How well do first-principles methods describe ZrFe6Ge6 (P6/mmm)?

Lattice constant a
- measured: 5.053 Å (300 K, powder neutron diffraction)
- calculated, DFT-PBEsol: 4.971 Å
- calculated, DFT-PBE: 5.064 Å
- calculated, DFT (r2SCAN): 5.064 Å

Volume
- measured: 13.59 Å³/atom (diffraction)
- calculated, MACE-MPA-0 (machine-learned potential): 13.85 Å³/atom
- calculated, SevenNet-0 (machine-learned potential): 13.85 Å³/atom
- calculated, PET-OMat-S (machine-learned potential): 13.83 Å³/atom
- calculated, DFT-PBE: 13.85 Å³/atom
- calculated, DFT-PBEsol: 13.02 Å³/atom
- calculated, DFT (r2SCAN): 13.9 Å³/atom

Lattice constant c
- measured: 8.028 Å (300 K, powder neutron diffraction)
- calculated, DFT (r2SCAN): 8.16 Å
- calculated, DFT-PBEsol: 7.963 Å
- calculated, DFT-PBE: 8.098 Å